Simulation summary

We ran MACE-MPA-0 (machine-learned potential) on TaPt7Si8 (space group Pm) and found that its bulk modulus B_0 is 190 GPa.
We ran PET-MAD-S 1.6 (machine-learned potential) on Al₄C₂Si (space group R3m, No. 160) (remark: doubtful: it relaxed to a cell whose proportions differ from the given one's by over 8%) and found that its bulk modulus B_0 is 104 GPa.
When cadmium metastannate (space group R3c, No. 161) is calculated with DFT-PBEsol, the bulk modulus B_0 is 163 GPa. When CdSnO3 (phase not stated) is measured, the bulk modulus is 185 GPa.
When Ti₃MoAl₈ (space group Imm2, No. 44) is calculated with EAM (force field), the bulk modulus B_0 is 56 GPa.
When GdHf₂Ge₂ (space group I4/mmm, No. 139) is calculated with PET-OMat-S (machine-learned potential), the bulk modulus B_0 is 89 GPa.
We ran MACE-MPA-0 (machine-learned potential) on Co₇Si₄ (space group P6̄m2, No. 187) and found that its bulk modulus B_0 is 216 GPa.
We ran DFT (LDA) on B1 lanthanum phosphide and found that its bulk modulus B_0 is 83 GPa. Experiment gives LaP (Fm-3m) a bulk modulus of 67 GPa.
When ordered In₀.₅Al₀.₅As₀.₈₇₅Sb₀.₁₂₅ (space group Pm, No. 6) is calculated with MACE-MPA-0 (machine-learned potential), the bulk modulus B_0 is 60 GPa.
When ZnSnPAs (space group I2₁2₁2₁, No. 24) is calculated with PET-MAD-S 1.6 (machine-learned potential), the bulk modulus B_0 is 62 GPa.
When PbMgSe₂ (space group R3̄m, No. 166) is calculated with SevenNet-0 (machine-learned potential), the bulk modulus B_0 is 61 GPa.
When Si₅Sn (space group R32, No. 155) is calculated with DFT-PBEsol, the bulk modulus B_0 is 85 GPa.
When ordered In₀.₁₂₅Ga₀.₆₂₅Al₀.₂₅Te (space group P3m1, No. 156) is calculated with PET-OMAD-S+D3(BJ) (machine-learned potential), the bulk modulus B_0 is 34 GPa.
We ran PET-OMat-S (machine-learned potential) on MnNiZn2Te4 (space group Pmm2) and found that its bulk modulus B_0 is 45 GPa.
When Sr₂ZrSnO₆ (space group Amm2, No. 38) is calculated with rigid-ion Morse (force field), the bulk modulus B_0 is 168 GPa.
We ran PET-OMat-S (machine-learned potential) on PtCuAl (space group P3m1) and found that its bulk modulus B_0 is 144 GPa.
We ran PET-OMat-S (machine-learned potential) on SrMnSO₂ (space group P4/mmm, No. 123) (remark: not the ground state) and found that its bulk modulus B_0 is 78 GPa.
We ran PBE+rVV10L on CuAu-ordered GaP₀.₅As₀.₅ and found that its bulk modulus B_0 is 72 GPa.
When gallium antimonide is calculated with DFT-PBEsol, the bulk modulus B_0 is 50 GPa. Experimentally, GaSb (F-43m) has a bulk modulus of 56.4 GPa (at 298 K, from ultrasonic wave velocities).
When NiSb2O6 (space group P-31m) (on the lattice of NiAs2O6) is calculated with DFT-PBEsol, the bulk modulus B_0 is 310 GPa.
When NaNb₄O₅F (space group P4/mmm, No. 123) is calculated with SevenNet-l3i5 (machine-learned potential), the bulk modulus B_0 is 148 GPa.
When TaNb5N6 (space group P-6) is calculated with MACE-MPA-0 (machine-learned potential), the bulk modulus B_0 is 329 GPa.
We ran DFT (LDA) on gold(I) chloride (space group P4₂/ncm, No. 138) and found that its bulk modulus B_0 is 24 GPa.
We ran PET-MAD-S 1.6 (machine-learned potential) on YInN₂ (space group P4/mmm, No. 123) and found that its bulk modulus B_0 is 161 GPa.
We ran MACE-MPA-0+D3(BJ) (machine-learned potential) on lead metasilicate (space group Cmcm, No. 63) and found that its bulk modulus B_0 is 123 GPa. Measurements on PbSiO3 (P2/c) find a bulk modulus of 52 GPa (synchrotron X-ray diffraction in a diamond anvil cell with helium).
When LiPd₇ (space group Fm3̄m, No. 225) is calculated with GFN1-xTB (tight binding), the bulk modulus B_0 is 126 GPa.
We ran PET-MAD-S 1.6 (machine-learned potential) on ordered GaP₀.₂₅Sb₀.₇₅ (space group P4̄3m, No. 215) and found that its bulk modulus B_0 is 54 GPa.
We ran MACE-MPA-0 (machine-learned potential) on MnPtPd2Ni4 (space group Pmmm) and found that its bulk modulus B_0 is 183 GPa.
We ran MACE-MPA-0 (machine-learned potential) on cubic SrRuO3 (space group Pm-3m) and found that its bulk modulus B_0 is 171 GPa. Experiment gives SrRuO3 (orthorhombic perovskite, Pnma) a bulk modulus of 192 GPa (powder, 300 K, high-pressure XRD equation of state).
When CoNiGeSi (space group Pm) is calculated with PET-OMat-S (machine-learned potential), the bulk modulus B_0 is 160 GPa.
When Pb2SnTiO6 (space group Fm-3m) (at 3 GPa) is calculated with DFT-PBEsol, the bulk modulus B_0 is 190 GPa.
When LaInGe (space group P6̄m2, No. 187) is calculated with PET-OMat-S (machine-learned potential), the bulk modulus B_0 is 57 GPa.
When copper is calculated with rev-vdW-DF2, the bulk modulus B_0 is 148 GPa. In the lab, it shows a bulk modulus of 137 GPa (fcc, 298 K).